Simulation summary

Calculations on orthorhombic SrPbTi2O6 in Pmm2 with HSEsol yield a computed minimum vertical band gap of 3.493 eV.
With HSE06, we obtain for tetragonal trilithium tantalate (Li3TaO4) in I4/mmm a computed minimum vertical band gap of 3.145 eV. When Li3TaO4 (alloy, Fm-3m) is measured, the smallest direct gap is 4.95 eV (diffuse reflectance).
With GW (G0W0 from LDA), we obtain for cubic potassium tantalum oxide (KTaO3) in Pm-3m a computed minimum vertical band gap of 4.313 eV. As measured, it has a smallest direct gap of 4.15 eV (295 K, spectroscopic ellipsometry).
With HSEsol, we obtain for a sheet of InGaS2 (+2% biaxial strain in its plane) a computed minimum vertical band gap of 2.327 eV.
With PBEsol, we obtain for rock-salt lithium chloride in Fm-3m (biaxially strained by +2% in the (111) plane) a computed minimum vertical band gap of 6.075 eV. Measurements on unstrained LiCl (rock salt, Fm-3m) find a band gap of 9.4 eV (mostly low-temperature values).
With GLLB-SC, we obtain for monoclinic Mo2S3Se in P2_1/m (biaxially strained by -1.2% in the (001) plane) a computed minimum vertical band gap of 1.777 eV.
With PBEsol, we obtain for orthorhombic LaSO in Cmce (biaxially strained by -0.75% in the (001) plane) a computed minimum vertical band gap of 1.925 eV.
Calculations on SiGe in P-3m1 with LAK yield a computed minimum vertical band gap of 0.877 eV.
Calculations on tetragonal CdMg3S4 in P4mm with HSE06 yield a computed minimum vertical band gap of 1.502 eV.
With GW (G0W0 from PBE), we obtain for trigonal Ge2In2O5 in P-3m1 a computed minimum vertical band gap of 0.706 eV.
Calculations on cubic lead titanium oxide (PbTiO3) in Pm-3m (cell parameters taken from PbHfO3) with WC yield a computed minimum vertical band gap of 1.667 eV.
With GLLB-SC, we obtain for monoclinic Cd4P6ICl in C2 (biaxially strained by -0.8% in the (010) plane) a computed minimum vertical band gap of 2.418 eV.
Calculations on wurtzite GaP in P63mc (-1.5% biaxial strain in the (0001) plane) with HSE06@PBE yield a computed minimum vertical band gap of 2.315 eV. Measurements on GaP (P63mc) find a band gap of 2.19 eV (nanostructure, film, 10 K, photoluminescence excitation).
Calculations on rhombohedral Zn3InGaO6 in R3m with PBE yield a computed minimum vertical band gap of 0.949 eV.
With r2SCAN, we obtain for perovskite barium zirconium trisulfide in Pnma (biaxially strained by +3% in the (100) plane) a computed minimum vertical band gap of 1.119 eV. In experiments on unstrained BaZrS3 (distorted perovskite, Pnma), the band gap is 1.81 eV (ceramic, 300 K, photoluminescence).
Calculations on CsCl-type rubidium chloride (biaxially strained by +0.5% in the (110) plane) with PBE yield a computed minimum vertical band gap of 5.194 eV. In the lab, unstrained RbCl (Fm-3m) shows a band gap of 8.3 eV.
Calculations on BiNO4 in I41/amd with HSE06@PBE yield a computed minimum vertical band gap of 4.310 eV.
With PBEsol, we obtain for a sheet of SiP a computed minimum vertical band gap of 1.779 eV.
Calculations on CsSr2AsI2 in P-6m2 with GW (G0W0 from PBE) yield a computed minimum vertical band gap of 1.284 eV.
Calculations on KH in Fm-3m with GW (G0W0 from LDA) yield a computed minimum vertical band gap of 5.894 eV.
With PBE0@PBE, we obtain for Mg2PI in R3m a computed minimum vertical band gap of 2.583 eV.
With PBEsol, we obtain for a 2D form of gallium(II) telluride (GaTe) (strained +1% along both in-plane axes) a computed minimum vertical band gap of 1.760 eV.
Calculations on rhombohedral LiCuH2 in R-3m (initial symmetry C2/m) with r2SCAN+D3(BJ) yield a computed minimum vertical band gap of 1.024 eV.
Calculations on orthorhombic HfSnS4 in Imma with HSE06 yield a computed minimum vertical band gap of 1.239 eV.
With r2SCAN, we obtain for hexagonal Y5AlAs6 in P-6m2 (remark: doubtful: the gap is so narrow that the bands may be crossed or inverted) a computed minimum vertical band gap of 0.441 eV.
Calculations on Ca2VN3 in C2/c (at 4 GPa) with B3LYP yield a computed minimum vertical band gap of 3.342 eV.
Calculations on SiO2 in P6222 with LDA yield a computed minimum vertical band gap of 5.421 eV. In the lab, SiO2 (P42/mnm) shows an optical gap of 8.75 eV (single crystal, 290 K, optical absorption threshold).
With PBE, we obtain for a 2D form of SnPtSe4 (cell parameters taken from SnPtS4) a computed minimum vertical band gap of 1.084 eV.
With HSE06, we obtain for 2H-copper(I) aluminate in P6_3/mmc (biaxially strained by -1% in the (0001) plane) a computed minimum vertical band gap of 3.909 eV.
With PBE, we obtain for delafossite CuRhO2 in R-3m a computed minimum vertical band gap of 1.070 eV.
Calculations on monoclinic WMo3S5Se3 in Pm (uniaxially strained by +3% along [010]) with PBE yield a computed minimum vertical band gap of 1.339 eV.
With PBE, we obtain for rhombohedral InGa2AlO6 in R3 (biaxially strained by +1% in the (0001) plane) a computed minimum vertical band gap of 2.426 eV.